DFT results

compound; symmetry; system; measured; theory; remark; result
Bi3SbTe6; R3m; -; -; r2SCAN+D4; doubtful: it includes the strain energy of another functional's geometry; formation energy -0.2 eV per atom
theta-tantalum nitride; -; (0001) biaxial strain, ε = -1.5%; unstrained TaN (P-6m2): volume 10.78 Å³/atom (diffraction); DFT (PBE); -; volume 11 Å³ per atom